Simulation summary

Compound; Space group; Case; measured; Theory; Remark; Result
Ti2InGa; P4/mmm; -; -; MS2; -; "density of electronic states g(E) within roughly 0.2 eV on either side of the Fermi level 0.683 states/eV per atom; mean Fermi velocity ⟨v_F⟩ 3.513 10⁵ m/s"
FeAu3; I4/mmm; -; FeAu3 (alloy, Fm-3m): ordered moment 3 μB (for Fe, SQUID magnetometry); r²SCAN; -; "density of electronic states g(E) within roughly 0.2 eV on either side of the Fermi level 0.453 states/eV per atom; mean Fermi velocity ⟨v_F⟩ 5.742 10⁵ m/s; spin polarisation in the vicinity of the Fermi level -40.72 %; largest local magnetic moment (spin contribution) 3.436 μB"
InAlPSb; P222_1; lattice parameters set to InAlAsSb values; -; PBEsol; doubtful: the gap is so narrow that the bands may be crossed or inverted; computed lowest direct bandgap 0.140 eV
Cd2SeTe; P3m1; -; -; HSE06; -; computed E_gap 1.1 eV
Sc2InGaO6; P-3m1; -3% uniaxial strain along [0001], other dimensions held; -; WC; -; computed lowest direct bandgap 2.197 eV
Y3Zn2CdIn6; C2/m; +1% axial strain in the [010] direction; -; r²SCAN; -; computed E_gap 0.0 eV
YRhCuZn; F-43m; -; -; HSE06; without LO-TO splitting; highest optical phonon frequency at Γ 190 cm-1
Mg2HgZnTe4; Pmm2; under biaxial strain of +1.6% in the (100) plane, other dimensions fixed; -; PBE0; -; computed lowest direct bandgap 2.288 eV
Ti2CuPb; P4/mmm; -; -; PBEsol; -; Debye characteristic temperature from elastic data 310.4 K
In2AlP2As; I-4m2; biaxial ε_∥ = -0.8%, (001) plane; -; PBEsol; without LO-TO splitting; highest optical phonon frequency at Γ 399 cm-1
HfCo2ZnGe2; P-3m1; -; -; HSE06; doubtful: it includes the strain energy of another functional's geometry; E_f -0.1 eV per atom
IrAl; Pm; lattice parameters set to AgAl values; -; HSE06; doubtful: the average over energy may be far from the value at the Fermi level itself, and can even change the other way; density of electronic states g(E) within roughly 0.2 eV on either side of the Fermi level 0.218 states/eV per atom
GaAl3N3P; P3m1; -; -; HISS+SOC; -; density of electronic states g(E) within roughly 0.2 eV on either side of the Fermi level 0.103 states/eV per atom
HgAt; F-43m; -; -; HSE06; -; E_f -0.2 eV per atom
BaSrCl4; P4/nmm; superlattice period 2 + 2; -; HSE06+BSE; -; index of refraction at 589 nm (excitons included) 1.888
MgHgSe2; P3m1; -; -; PBEsol; -; volume 28 A^3/atom
In2AgZn; P4mm; -; -; LDA; -; computed E_gap 0.0 eV
CrRh2; P6_3/mmc; biaxial ε_∥ = -1%, (11-20) plane; -; HSE06; -; "density of electronic states g(E) within roughly 0.2 eV on either side of the Fermi level 0.537 states/eV per atom; strain-induced change in total energy 4.869 meV atom⁻¹; average in-plane normal stress (+ tensile, − compressive) -6.124 GPa"
PbCd4S3Se2; C2/m; -; -; PET-OMat-S (machine-learned potential); -; compression modulus 57 GPa
HfTaWMo; Cmm2; -; -; LDA; -; "density of electronic states g(E) within roughly 0.2 eV on either side of the Fermi level 0.945 states/eV per atom; mean Fermi velocity ⟨v_F⟩ 4.619 10⁵ m/s"
Ta4NbW; C2/m; -; -; r²SCAN; -; "mass density 15.71 g/cm^3; avg. NN distance r_NN 2.800 angstrom; lattice parameter a 10.39 angstrom; unit cell dimension b 3.264 angstrom; lattice constant c 6.578 angstrom; lattice angle β of the conventional cell 108.5 °"
WRh3; Pm-3m; -; -; AM05; -; compression modulus 331 GPa
Al4TeS3; Cm; -; -; r2SCAN+D3(BJ)-ATM; doubtful; average electron effective mass 0.61 m_0
MnPbSeTe; Pmn2_1; -; -; PBEsol+SOC; not the ground state; "density of electronic states g(E) within roughly 0.2 eV on either side of the Fermi level 0.110 states/eV per atom; largest local magnetic moment (spin contribution) 4.272 μB; largest single-atom μ_orb (magnitude) 0.025 μB"
Hf2CrN3; Immm; -; -; r²SCAN; -; net magnetic moment μ 0.4 μB/atom
CaCo2Si2N; I4/mmm; -; -; MACE-MPA-0 (machine-learned potential); -; E_f -0.8 eV per atom
MgTiZnGa; Pmmm; -; -; r²SCAN; -; "lattice parameter a 3.819 angstrom; unit cell dimension b 4.012 angstrom; lattice constant c 4.177 angstrom; mass density 5.379 g/cm^3; avg. NN distance r_NN 2.769 angstrom"
Au2SiTe3; Cmc2_1; -; -; vdW-DF-cx; -; volume 29 A^3/atom
Sc2RuPt; P4/mmm; +1% biaxial strain in the (100) plane; -; SOGGA; -; "strain-induced change in total energy 3.026 meV atom⁻¹; average in-plane normal stress (+ tensile, − compressive) 3.055 GPa"
Ti2CAs; R-3m; -; -; MS-PBEl; -; E_f -0.9 eV per atom
D022 NbPd3; I4/mmm; -1% biaxial strain in the (110) plane; unstrained NbPd3 (I4/mmm): volume 14.90 Å³/atom (diffraction); PBEsol; -; volume 15 A^3/atom
zircon-type hafnium silicate; -; at 10 gigapascals; HfSiO4 (I41/amd) at ambient pressure: thermal conductivity 13.3 W/(m K) (polycrystal, 97.6% dense, 303 K, laser flash and hot disk), thermal conductivity 11 W/(m K) (polycrystal, 295 K); PBEsol; -; "lowest optical phonon frequency at Γ (imaginary shown as negative) 94.33 cm-1; κ_l,avg (300 K) 23.29 W/m·K; lattice thermal conductivity perpendicular to the c axis at 300 K 23.47 W/m·K; lattice contribution to the c-axis thermal conductivity at 300 K 22.93 W/m·K; isotropic average of the lattice thermal conductivity tensor at 300 K in the absence of isotopic disorder 23.44 W/m·K"